| compound | symmetry | case | theory | result | observed |
|---|---|---|---|---|---|
| LaKF₄ | P4/mmm, tetragonal | - | DFT-HSE06 | calculated smallest direct gap 9.279 eV | - |
| B-Ta₂O₅ | - | +2.25% uniaxial strain along [100], other dimensions held | CAM-B3LYP | calculated smallest direct gap 7.813 eV | unstrained Ta2O5 (Amm2): band gap 4.0 eV (powder, diffuse reflectance) |
| RbAuSe | Cmcm, orthorhombic | - | DFT-PBEsol | calculated smallest direct gap 1.948 eV | - |
| CsK2Au3C6 | C2/m | - | evGW0@r2SCAN | calculated smallest direct gap 4.043 eV | - |
| CdGa4As4Se | R3m | +3% uniaxial strain along [11-20] | DFT-HSE06 | calculated smallest direct gap 0.954 eV; energy relative to the unstrained cell 6.471 meV/atom; uniaxial stress, positive in tension 2.899 GPa | - |
| C₃H₂₀N₄Se₁₀ | Fmm2, orthorhombic | - | DD-r2SCANH | calculated smallest direct gap 2.845 eV | - |
| 2H-ZnSe | - | +1.5% uniaxial strain along [11-20] | DFT-PBEsol | calculated smallest direct gap 1.231 eV | unstrained ZnSe (wurtzite, P63mc): band gap 2.8 eV |
| kesterite CdCu2GeSe4 | I-4 | - | N12-SX | calculated smallest direct gap 0.988 eV; median energy of the optical transitions 4.222 eV | CdCu2GeSe4 (I-42m): band gap 1.29 eV (300 K) |
| C2H6Zn | P21/c | - | DD-r2SCANH | calculated smallest direct gap 7.300 eV | - |
| Pb2Zn2SSe3 | P3m1 | - | HSE12 | calculated smallest direct gap 2.244 eV | - |
| MgCd2ZnTe4 | R3m | -2.25% biaxial strain in the (0001) plane | DFT-PBEsol | calculated smallest direct gap 0.816 eV | - |
| C₈H₄N₂S₂ | P2₁/c, monoclinic | at 3 GPa | HSE06+D3 | calculated smallest direct gap 3.670 eV; hole mass (harmonic mean over directions) 1.895 m_e | - |
| C₈H₄F₂O₂ | C2/c, monoclinic | - | HSE06+D3(BJ) | calculated smallest direct gap 5.124 eV | - |
| AsCl5 | C2/m | at 1 GPa | HSE06+D3 | calculated smallest direct gap 2.354 eV | - |
| ScIn₃S₆ | R3̄, rhombohedral | - | DFT-PBEsol | calculated smallest direct gap 1.248 eV | - |
| Mg₃In₂P₄ | C2/c, monoclinic | at 6 GPa | DFT-HSE06 | calculated smallest direct gap 1.856 eV | - |
| KAlSe2 | I4/mcm | +2.4% biaxial strain in the (001) plane | PBEsol+D3(BJ) | calculated smallest direct gap 3.103 eV | - |
| AuPbTeF | P4/nmm | - | BEEF-vdW | calculated smallest direct gap 0.775 eV | - |
| AlGa3P2As2 | Cm | - | GLLB-SC | calculated smallest direct gap 2.061 eV | - |
| ordered Rb₁.₅Li₀.₅AgBi | Pm, monoclinic | - | DFT-HSE06 | calculated smallest direct gap 1.376 eV | - |
| ordered BaZn₀.₅Hg₀.₅O₂ | P2/m, monoclinic | - | DFT-HSE06 | calculated smallest direct gap 4.053 eV | - |
| ZnS | P6₃mc, hexagonal | +2.25% uniaxial strain along [1-100] | revPBE0 | calculated smallest direct gap 4.042 eV | unstrained ZnS (zincblende, F-43m): band gap 3.54 eV (300 K, direct) |
| C₁₀H₆S₂ | P1̄, triclinic | - | r2SCAN+D3(BJ) | calculated smallest direct gap 2.572 eV | - |
| HgI2 | R-3m | - | HSE06+D3(BJ) | calculated smallest direct gap 2.135 eV | HgI2 (P42/nmc): band gap 2.13 eV (300 K) |